Simulation summary

HfTa10O25 (P-4m2, tetragonal) by r²SCAN -> volume 13.6 Å³ per atom
ScP3O9 (R32) by r²SCAN -> volume 13.5 Å³ per atom [measured: ScP3O9 (I-43d): volume 14.33 Å³/atom (diffraction)]
Dy(OH)2Cl (P21/m, monoclinic) by r²SCAN, with a whole hole -> cross-section at the first peak of the O K edge with a whole hole 1.273 Mb, first peak of the O K edge with a whole hole 534.4 eV, first inflection of the O K edge with a whole hole 533.9 eV, tallest peak of the O K edge with a whole hole 537.1 eV
ScAuSi (P-6m2) by r²SCAN -> volume 17.7 Å³ per atom [measured: volume 17.42 Å³/atom (diffraction)]
LaInO2 (P-3m1) by r²SCAN -> computed band gap 0.56 eV
Ni5Be3Si4 (R-3m, rhombohedral) by r²SCAN -> energy of formation -0.44 eV per atom
KSbP2Se6 (P21), start: r²SCAN by G₀W₀@r²SCAN -> least direct gap by G0W0 from r2SCAN 2.97 eV, excess of the least direct gap over the band gap by G0W0 from r2SCAN 0.02 eV
BiPaO4 (Pnna, orthorhombic) by r²SCAN -> density 8.31 g/cm³, energy above competing phases 57 meV/atom, cohesive energy 6.12 eV/atom
LiPN2 (I-42d, tetragonal) by r²SCAN+rVV10 -> frequency of ¹⁴N's highest NQR line 2.396 MHz
KTeO3 (Fm-3m, cubic) by HSE06 -> computed band gap 0.54 eV
zirconium monoarsenide (P63/mmc, hexagonal) by phonons alone in r²SCAN, at 300 K -> mean free path of electrons at 300 K in r2SCAN 3.8 nm
hexagonal lithium iodide by r²SCAN (remark: without LO-TO splitting) -> top optical phonon 301 cm⁻¹ [measured: LiI (Fm-3m): highest zone-centre phonon 144 cm⁻¹ (film, far-infrared transmission)]
Sr2RhH2 (I4/mmm) by PBEsol -> net moment 0.00 μB per atom
RaSn2P2 (P42mc, tetragonal) by r²SCAN -> energy of formation -0.53 eV per atom
LaNbO4 (I41/a) by r²SCAN -> static permittivity 16.8 [measured: LaNbO4 (phase not stated): static permittivity 19.3 (ceramic, sintered at 1250 C)]
Ti3Se2S4 (C2/m, monoclinic) by r²SCAN -> volume 21.4 Å³ per atom
TlNbWO6 (R3m) by r²SCAN, of the electrons alone, at long wavelengths -> refractive index 2.390, birefringence 0.159
BaCdSnAs (P4/nmm, tetragonal), wavelength: 1550, thickness: 10 by r²SCAN -> least plasma energy over polarisations 0.58 eV, ratio of the second-greatest to the greatest of the three principal plasma energies 1, reflectance at 1550 nm 65 %, plasmonic quality −ε1/ε2 at 1550 nm 0.95, lightness L* 63, redness a* 2
SrPbS2 (P4/mmm, tetragonal) by r²SCAN+rVV10 -> net moment 0.00 μB per atom
BC (F-43m, cubic) by r²SCAN -> energy of formation 0.48 eV per atom
KAg2SbS4 (I-42m, tetragonal) by r²SCAN -> electronic permittivity 5.92, lowest optical vibration 8 cm⁻¹, highest vibration at Γ, with the longitudinal shift 386 cm⁻¹, frequency of K in step with its own copies 108 cm⁻¹
Ag3O (P-31m, trigonal) by r²SCAN+rVV10, for the best-conducting or the mean polarisation -> photon energy at which transitions between bands give an ε2 of 1 for the best-conducting or the mean polarisation 0.34 eV
Bi2GeTe4 (R3m) by rev-vdW-DF2 -> energy of formation -0.17 eV per atom [measured: Bi2GeTe4 (R-3m): formation enthalpy -149.8 kJ/mol (powder, 298 K, EMF of concentration cells)]
Li3GaF6 (R3) by r²SCAN -> density 3.53 g/cm³, cohesive energy 4.38 eV/atom